Computed values

[hybrid DFT (HSE06)] CuAuZnGeSe4 (space group I-4): computed minimum direct band gap = 0.709 eV
[hybrid DFT (HSE06)] delafossite CuCoO2: computed minimum direct band gap = 3.216 eV
[HSE06+D3(BJ)] PtClBr3 (space group Cc): computed minimum direct band gap = 2.227 eV, mh* (harmonic average over directions) = 1.863 m₀
[BLYP] ordered Mg0.5Cd0.25Zn0.25O (space group P-4m2), -1% uniaxial strain along [001]: computed minimum direct band gap = 1.421 eV
[GLLB-SC] GaSi3C3N (space group Pm): computed minimum direct band gap = 4.817 eV
[DFT (LDA)] LiSrAs (space group P-6m2): computed minimum direct band gap = 0.823 eV
[LDA (VWN)] ordered ZnS0.25Se0.75 (space group P-43m): computed minimum direct band gap = 1.203 eV
[TASK] GaAl2N3 (space group Imm2): computed minimum direct band gap = 4.665 eV [experiment: GaAl2N3 (alloy, P63mc): band gap = 4.87 eV (film, optical transmittance and reflectance)]
[GW (G₀W₀@r²SCAN)] HIrS2 (space group P3m1): computed minimum direct band gap = 2.701 eV
[hybrid DFT (HSE06)] ZnSiPSb (space group Cc), -1.5% biaxial strain in the (001) plane: computed minimum direct band gap = 1.612 eV
[DD-PBE0] MgZnSe2 (space group P-4m2): computed minimum direct band gap = 2.983 eV
[HSE06+D3] indium monoselenide (space group C2/m), +0.75% biaxial strain in the (100) plane: computed minimum direct band gap = 2.159 eV [experiment: unstrained InSe (hexagonal layered): smallest direct gap = 1.4 eV]
[hybrid DFT (HSE06)] MgZnO2 (space group P-3m1): computed minimum direct band gap = 3.723 eV [experiment: MgZnO2 (alloy, P63mc): band gap = 4.5 eV (film)]
[hybrid DFT (HSE06)] ZrSnC2 (space group P3m1): computed minimum direct band gap = 2.408 eV, mh* (harmonic average over directions) = 0.822 m₀
[hybrid DFT (HSE06)] cubic BAs (space group F-43m), +2% biaxial strain in the (110) plane: computed minimum direct band gap = 3.737 eV, strain energy per atom = 12.31 meV/atom, average in-plane stress (tensile positive) = 7.107 GPa [experiment: unstrained BAs (F-43m): smallest direct gap = 4.12 eV (298 K, ellipsometry)]
[HISS] Na2CdSnS4 (space group I-4), +1.12% shear strain between [110] and [001]: computed minimum direct band gap = 3.504 eV